{"compound": "C15 ZrFe2", "space_group": "Fd-3m", "method": "r2SCANh", "spin moment of zirconium [Bohr magnetons]": 0.90, "spin moment of iron [Bohr magnetons]": 2.89, "lab value": "ordered moment = 0.32 μB (for Zr, opposite to the moments of iron, at 4.2 K, by polarised neutron diffraction, on a single crystal), ordered moment = 2.11 μB (for Fe, leaving out a diffuse negative magnetisation, at 4.2 K, by polarised neutron diffraction, on a single crystal)"}